DFT results

* ZrSi$_2$N$_4$ [No. 144]: DFT (r2SCAN) mean atomic volume 12 Å3/atom
* Ti$_2$SiS$_5$ [No. 166]: r²SCAN+rVV10 mean atomic volume 19 Å3/atom
* FeZn [No. 123]: DFT (r2SCAN) mean atomic volume 13 Å3/atom
* BaCr$_2$As$_2$ [No. 139]: DFT (r2SCAN) mean atomic volume 23 Å3/atom
* ordered BeTe$_{0.5}$Se$_{0.5}$ [No. 129]: r²SCAN+rVV10 mean atomic volume 25 Å3/atom
* Na$_{12}$Co$_4$O(CO$_3$)$_8$Cl$_3$ [No. 2]: r²SCAN+U mean atomic volume 13 Å3/atom
* Li$_4$OF$_2$ [No. 166]: DFT (r2SCAN) mean atomic volume 9 Å3/atom
* BaCrHfO$_6$ [No. 2]: DFT (r2SCAN) mean atomic volume 14 Å3/atom
* Ba$_3$ScPtBi$_4$ [No. 8], NSP calculation: DFT (r2SCAN) mean atomic volume 35 Å3/atom
* PtHfTeSe6 [P3m1]: r²SCAN+rVV10 mean atomic volume 25 Å3/atom
* thoreaulite (SnTa$_2$O$_6$): DFT (r2SCAN) mean atomic volume 13 Å3/atom [expt.: SnTa2O6 (Cc): volume 12.85 Å³/atom (diffraction)]
* MgHf$_2$Ta$_2$C$_2$ [No. 164]: DFT (r2SCAN) mean atomic volume 16 Å3/atom
* Mn$_2$Zn$_3$Sb$_4$ [No. 164]: r²SCAN+rVV10 mean atomic volume 22 Å3/atom
* Ge$_2$C [No. 12]: DFT (r2SCAN) mean atomic volume 20 Å3/atom
* Zn$_4$PF$_5$ [No. 115]: r²SCAN+rVV10 mean atomic volume 14 Å3/atom
* SrLaMo [No. 139]: DFT (r2SCAN) mean atomic volume 37 Å3/atom